r²SCANh gives Sr2SnGe3(PO4)6 [P-1] a formation energy from the elements of -2.41 eV/atom.

r²SCAN gives O7Pa2Sr2 [P2_1] a volume per atom of 16.9 Å³/atom.

r²SCAN predicts that Cu3O9Re2 [P-1] has a net magnetic moment μ of 0.07 μB/atom.

r²SCANh gives cubic perovskite KO3Ta a volume per atom of 12.6 Å³/atom. When KO3Ta (Pm-3m) is measured, the volume is 12.69 Å³/atom (298 K, diffraction).

r²SCAN predicts that neutral V_Ag in Ag3Hg2Mg2Na2S14Tl5 [C222] has a net magnetic moment of the vacancy supercell relative to the pristine supercell of 0.00 μ_B.

DD-RSH-CAM predicts that ordered Na1.5Li0.5O [Ibam] has a theoretical band-gap energy of 6.22 eV.

r²SCANh gives O24PtSn8Sr7 [P1] a D_calc of 6.79 g/cm^3 and an E_hull (compound itself excluded from the hull) of 91 meV/atom.

r²SCAN gives Ac2O5Ti [Pnma] a net magnetic moment μ of 0.00 μB/atom.

HSE predicts that CrO15Re2Ta2 [P-1] has a theoretical band-gap energy of 2.40 eV.

r²SCAN predicts that B2Ca3N4 [Pm-3m] has a shear modulus μ of 45 GPa and a Young's modulus of 116 GPa.

r²SCAN gives Ba6Lu2O18Ta3Tl (100) [I4/m] a surface formation energy of 1.23 J/m2.

r²SCAN gives AlNTi3 (011) [Cmcm] a surface formation energy of 2.16 J/m2.

r²SCAN with the RPA's correction predicts that Al2TaTi [I4/mmm] has a mean energy of a vacancy set including the random-phase approximation correction of 2.11 eV.

r²SCAN+rVV10 gives the (112) surface of Tl2Cd13Te16 [P-4m2] a surface formation energy of 0.40 J/m2.

r²SCAN+rVV10 predicts that KNb2RbTe4 [P-3m1] has a formation energy from the elements of -0.79 eV/atom.

HSE predicts that Mg7Ge9O24 [R3] has a theoretical band-gap energy of 3.41 eV.

r²SCAN, against HSE06's band edges gives N_O in O4SeTe [Ima2] a classical energy barrier to non-radiative capture at the defect of 1.25 eV and an E_peak of the acceptor emission of 2.27 eV.

r²SCAN gives O14P2Ti3W [P1] a volume per atom of 11.1 Å³/atom.

r²SCAN gives neutral V_Se in As2SeSr4 [I-42d] a net magnetic moment of the vacancy supercell relative to the pristine supercell of 0.00 μ_B.

HSE06 with spin-orbit coupling predicts that Bi3S6Sb [R-3m] has an offset of the lowest direct bandgap above the fundamental bandgap (HSE06 hybrid functional with spin–orbit interaction) of 0.00 eV and a decrease in the HSE06 bandgap on including SOC of 0.56 eV.

r²SCAN predicts that Al2CoRu2Ti [P3m1] has a root mean square Fermi velocity of 3.19 10⁵ m/s, an a-axis plasma frequency of 3.22 eV, an ωp (E ∥ b) of 3.22 eV and a Drude plasma frequency for E ∥ c of 2.21 eV.

r²SCAN predicts that Ba5O18Pb2SnSrTi3 [P1] has a shear modulus μ of 53 GPa and a Young's modulus of 139 GPa.

HSE gives ordered In0.5Ga0.5Sb [Pna2_1] a volume per atom of 31.8 Å³/atom.

r²SCAN+rVV10 predicts that HgIn4Se3 [Pmn2_1] has a D_calc of 5.78 g/cm^3, an E_hull (compound itself excluded from the hull) of 124 meV/atom and a crystal binding energy relative to isolated atoms of 2.80 eV/atom.